First-principles data

Compound & Symmetry & System & experiment & Method & Volume [Å³ per atom] \\
\hline
Li2CrF6 & P42/mnm & - & Li2CrF6 (P21/c): volume = 10.38 Å³/atom (diffraction) & MACE-MPA-0 (machine-learned potential) & 11 \\
rhombohedral GeBiSbTe4 & R3m & uniaxial strain ε = +2.4% along [1-100] & - & LDA & 31 \\
Cu$_{2}$SbNi$_{3}$O$_{8}$ & P6$_{3}$mc, #186 & - & - & PBE+U & 11 \\
wurtzite InAs & P63mc & - & InAs (F-43m): volume = 27.79 Å³/atom (diffraction) & PBEsol+D3(BJ) & 27 \\
CdSnO3 & C2/m & -3% biaxial strain in the (001) plane & - & r2SCAN & 13 \\
ordered Ge$_{0.5}$Si$_{0.5}$O$_{2}$ & P2, #3 & - & - & rigid-ion Morse (force field) & 14 \\
CdZnGa$_{4}$O$_{8}$ & F$\bar{4}$3m, #216 & -1.2% (110) biaxial strain & - & SevenNet-l3i5 (machine-learned potential) & 11 \\
HfTi$_{2}$SiO$_{8}$ & Pmmm, #47 & under 7.5 GPa & - & r2SCAN & 10 \\
ordered InP$_{0.5}$As$_{0.5}$ & R3m, #160 & -2.4% (0001) biaxial strain & - & PBE & 27 \\
Hg$_{3}$In$_{2}$S$_{6}$ & P3m1, #156 & +3% uniaxial deformation along [11$\bar{2}$0] & - & rev-vdW-DF2 & 25 \\
ordered Zr$_{0.75}$Ti$_{0.25}$N & P4/mmm, #123 & -0.75% (001) biaxial strain & - & PET-MAD-S 1.6 (machine-learned potential) & 11 \\
Cd8SSeTe6 & Pmm2 & +0.5% biaxial strain in the (100) plane & - & Stillinger-Weber (force field) & 32 \\